Computed values

| compound | space group | functional | result | measured |
|---|---|---|---|---|
| HfPt$_{9}$Ga$_{2}$ | P4/mmm, #123 | r2SCAN meta-GGA | imaginary part of the interband dielectric function at 3 eV 20; imaginary part of the interband dielectric function at 5 eV 10 | - |
| SrNp$_{2}$N$_{4}$ | I4$_{1}$/amd, #141 | r2SCAN meta-GGA | μ_0M_s 0.38 T | - |
| C6H6CoNO3P | P-1 | r²SCAN+rVV10 | average volume per atom 9.8 Å^3/atom | volume = 10.25 Å³/atom (180 K, diffraction) |
| Mg4RhGa | C2/c | r2SCAN meta-GGA | electronic DOS at the Fermi energy 0.39 per eV per atom | - |